First-principles data

At the PBE0@PBE level, a (010) slab of cesium triiodide (CsI3) in #62 (6.8 Å film) shows a conduction band minimum below the vacuum level of 3.28 eV.

At the HSE06@PBE level, a nanosheet of WMoO6 (tungsten molybdenum oxide) in #31 (1 layer) (remark: doubtful) shows a conduction band minimum below the vacuum level of 6.56 eV.

According to PBEsol, a (11-20) slab of cadmium tin phosphide (CdSnP2) in #156 (6.2 Å film) has a conduction band minimum below the vacuum level of 5.14 eV. As measured, CdSnP2 (chalcopyrite, I-42d) has an electron affinity of 4.41 eV.

According to r2SCAN, the (001) KSbS2 surface in #15 (11.7 Å film) has a conduction band minimum below the vacuum level of 3.23 eV.

At the HSE06@PBE level, a sheet of CaBiS2F shows a conduction band minimum below the vacuum level of 4.02 eV.

At the r2SCAN level, the (110) zinc-blende tin carbide surface (5.3 Å film, hydrogen-capped) shows a conduction band minimum below the vacuum level of 2.25 eV.

According to PBE+D3, a nanosheet of germanium(IV) sulfide (GeS2) in #137 (2 layers) has a conduction band minimum below the vacuum level of 4.44 eV.

At the HSE06 level, a nanosheet of niobia (Nb2O5) shows a conduction band minimum below the vacuum level of 6.15 eV.

According to PBE, a slab cut parallel to the (11-20) plane of InGaSb2 (indium gallium antimonide) (about 9 Å thick) has a conduction band minimum below the vacuum level of 3.80 eV.

According to PBE+D3(BJ), the (010) GeSiO4 surface in #14 (4.3 Å film) has a conduction band minimum below the vacuum level of 5.64 eV.

At the r2SCAN+rVV10 level, a nanosheet of bismuth(III) telluride (Bi2Te3) in #166 (3 layers) shows a conduction band minimum below the vacuum level of 4.44 eV. When Bi2Te3 (R-3m) is measured, the electron affinity is 5.2 eV.

At the HSE06@PBE level, a nanosheet of orthorhombic germanium monosulfide (3 layers) shows a conduction band minimum below the vacuum level of 3.24 eV. Experimentally, GeS (Pnma) has an electron affinity of 4.11 eV (photoemission ionisation energy minus band gap).

At the PBE level, a (110) slab of orthorhombic tridymite (silicon dioxide) in #20 (4.4 Å film) shows a conduction band minimum below the vacuum level of 2.88 eV. In the lab, SiO2 (amorphous) shows an electron affinity of 0.9 eV (298 K).

According to PBE0@PBE, a (010) slab of HZO (HfZrO4) in #7 (10.5 Å film) has a conduction band minimum below the vacuum level of 2.26 eV.

According to HSE03, a (010) slab of yttrium hafnate (Y2Hf2O7) in #12 (4.7 Å film) has a conduction band minimum below the vacuum level of 1.68 eV.

At the HSEsol level, a nanosheet of Janus SnSSe in #156 (3 layers) (remark: doubtful) shows a conduction band minimum below the vacuum level of 5.65 eV.

At the WC level, a sheet of Hf2SnS6 shows a conduction band minimum below the vacuum level of 5.55 eV.

At the PBE level, the (0001) tellurium-I surface (6.0 Å film) shows a conduction band minimum below the vacuum level of 5.23 eV. When Te (P3121) is measured, the electron affinity is 4.44 eV (298 K).

According to rev-vdW-DF2, a sheet of r-BN in R3m (2 layers) (remark: doubtful) has a conduction band minimum below the vacuum level of 1.52 eV. Experimentally, BN (cubic, F-43m) has an electron affinity of -0.3 eV.

According to HSE06@PBE, the (010) Ga3P2As surface in #44 (17.8 Å film) has a conduction band minimum below the vacuum level of 3.87 eV.

At the HSE06 level, the (010) orthorhombic calcium hydride surface (3.5 Å film) shows a conduction band minimum below the vacuum level of 1.26 eV.

At the PBEsol level, a (11-20) slab of Tl2TiF6 (thallium titanium fluoride) in #164 (5.9 Å film) shows a conduction band minimum below the vacuum level of 3.57 eV.

At the PBE+D3 level, a nanosheet of Al3BN4 shows a conduction band minimum below the vacuum level of 2.35 eV.

According to HSE06@PBE, a nanosheet of W3S5Te in #8 (1 layer) (remark: doubtful) has a conduction band minimum below the vacuum level of 3.06 eV.

At the HSE06@PBE level, the (11-20) h-magnesia surface in #194 (8.7 Å film) shows a conduction band minimum below the vacuum level of 1.96 eV. In the lab, MgO (Fm-3m) shows an electron affinity of 1 eV.

According to PBE+D3(BJ), a nanosheet of As2Sb2SeTe5 in #6 (1 layer) (remark: doubtful) has a conduction band minimum below the vacuum level of 4.03 eV.

According to PBE, the (100) surface of In2Al2S5O in C2 (13.6 Å film) has a conduction band minimum below the vacuum level of 4.80 eV.

At the HSE06@PBE level, a sheet of MgCdICl3 shows a conduction band minimum below the vacuum level of 3.10 eV.

At the PBEsol level, a (110) slab of ScInN2 (scandium indium nitride) in #123 (4.6 Å film) shows a conduction band minimum below the vacuum level of 3.83 eV.

According to PBE, a (11-20) slab of YAlInN3 (yttrium aluminum indium nitride) in #156 (9.7 Å film) has a conduction band minimum below the vacuum level of 2.99 eV.

According to PBE, a (110) slab of TiNiSi (titanium nickel silicide) in #216 (7.9 Å film) has a conduction band minimum below the vacuum level of 3.96 eV.

At the PBE level, the (110) zinc-blende mercuric telluride surface (6.9 Å film) shows a conduction band minimum below the vacuum level of 4.04 eV. Measurements on HgTe (F-43m) find an electron affinity of 5.5 eV.